Computed values

Crystal & Space group & Case & Functional & Remark & Result & observed \\
\hline
Cd₇S₂Se₃Te₂ & Cm & point defect I_Te (site 1 of 2), 1 in every 6 substituted & hybrid DFT (HSE06) & - & calculated widest gap near the Fermi level 0.580 eV; calculated gap between filled and empty levels 0.000 eV & - \\
TiTa₅Al₂C₄ & P3̄m1 & point defect Si_C (next to 3 Ta and 3 Ti), x_Si = 25% & DFT-PBEsol & - & density of states within about 0.4 eV of the Fermi level 0.381 states/eV per atom & - \\
Ca3YAl8 & P3m1 & - & r²SCAN+D3(BJ) & - & density of states within about 0.4 eV of the Fermi level 0.484 states/eV per atom & - \\
Ir₃InAl₂ & P4/mmm & point defect V_Ir (q = 0) (8-fold site), 24-site supercell, all Δμ = 0 relative to the elemental phases & r²SCAN+SOC & - & formation energy 1.83 eV & - \\
orthorhombic SrNbO₃(001) surface & - & 8.5 Å thick film & hybrid DFT (HSE06) & - & calculated band gap 0.00 eV & - \\
CrZrCN & R3m & (11-20) surface, 7.9 Å film & hybrid DFT (HSE06) & not the ground state & magnetic moment 0.36 μB per atom & - \\
FeW₃B₄ & Pc & - & DFT-PBEsol & - & magnetic moment 0.11 μB per atom & - \\
NiTa₂O₆ (nickel tantalate) & P4₂/mnm & - & hybrid DFT (HSE06) & - & calculated widest gap near the Fermi level 4.447 eV; calculated gap between filled and empty levels 4.447 eV; largest spin moment on one atom 1.760 μB & ordered moment 1.6 μB (for Ni, 1.5 K, neutron powder diffraction) \\
ordered MgS₀.₅Se₀.₅(110) surface & I4̄2d & 10.2 Å thick film & DFT-PBEsol & - & calculated smallest direct gap 2.888 eV & - \\
VTe2H & R3m & sheet, 2 layers & r²SCAN+D3(BJ) & - & hole mass (harmonic mean over directions) 0.356 m_e & - \\
ordered Hf₀.₂₅Zr₀.₇₅Sb₀.₅As₀.₅ & P3m1 & point defect V_Zr (q = 0) (site 2 of 3), 32 atoms per supercell & BEEF-vdW & - & density of states within about 0.4 eV of the Fermi level 0.466 states/eV per atom & - \\
Y5Ir2Pb & Fmmm & Ti substituting for Y (3-fold site), 1 in 20 & DFT-PBEsol & - & density of states within about 0.4 eV of the Fermi level 0.965 states/eV per atom & - \\
In₃AsSSe₂ & Pmn2₁ & point defect Si_As, 1 in every 4 substituted & r²SCAN+SOC & doubtful: it includes the strain energy of another functional's geometry & substitution energy 1.68 eV & - \\
NaAg2InCl6 & R3 & - & DFT (LDA) & doubtful: it includes the strain energy of another functional's geometry & formation energy -1.09 eV per atom & - \\
InAu₂Sb(110) surface & P4/mmm & 8.4 Å thick film & HISS & doubtful: it includes the strain energy of another functional's geometry & surface energy 0.36 J/m² & - \\
In₂AlNP₂(010) surface & Imm2 & 5.9 Å thick film & r²SCAN+D3(BJ) & - & surface energy 1.15 J/m² & - \\
HfPt₄S₂Se₈ & P3̄m1 & point defect V_Se (q = 0) (site 4 of 4), 45 atoms per supercell & rVV10 & - & density of states within about 0.4 eV of the Fermi level 0.230 states/eV per atom & - \\
TlPbBr3 & Cmcm & S substituting for Br (2-fold site), 1 in 18 & RS-DDH & - & calculated widest gap near the Fermi level 1.731 eV; calculated gap between filled and empty levels 1.704 eV; net spin moment of the cell 1 μB; largest spin moment on one atom 0.251 μB & - \\
Nb2VW & Fm-3m & (110) surface, 9.0 Å film & r²SCAN+SOC & - & surface energy 2.56 J/m² & - \\
MgY5Sc4 & P4/mmm & - & DFT (LDA) & - & density of states within about 0.2 eV of the Fermi level 1.587 states/eV per atom & - \\
Mo₂Zn & - & thin (101̄0)-oriented layer, ~12 Å thick ({211} of the parent cubic lattice), outermost Mo replaced by Al & DFT-PBEsol & - & density of states within about 0.2 eV of the Fermi level 0.364 states/eV per atom & - \\
MgZn2Se3 & I-4m2 & (100) surface, 8.1 Å film & DFT (r2SCAN) & - & surface energy 0.45 J/m² & - \\
RhPtGe(110) surface & F4̄3m & 8.1 Å thick film & MS-PBEl & - & work function 4.76 eV & - \\
CrRu5Si4 & P4/mmm & - & DFT-PBEsol & not the ground state & density of states within about 0.2 eV of the Fermi level 0.414 states/eV per atom; shear modulus (Hill average) 124.4 GPa; Young's modulus (Hill average) 319.0 GPa; elastic constant C11 445.2 GPa; elastic constant C12 80.87 GPa; elastic constant C13 178.6 GPa & - \\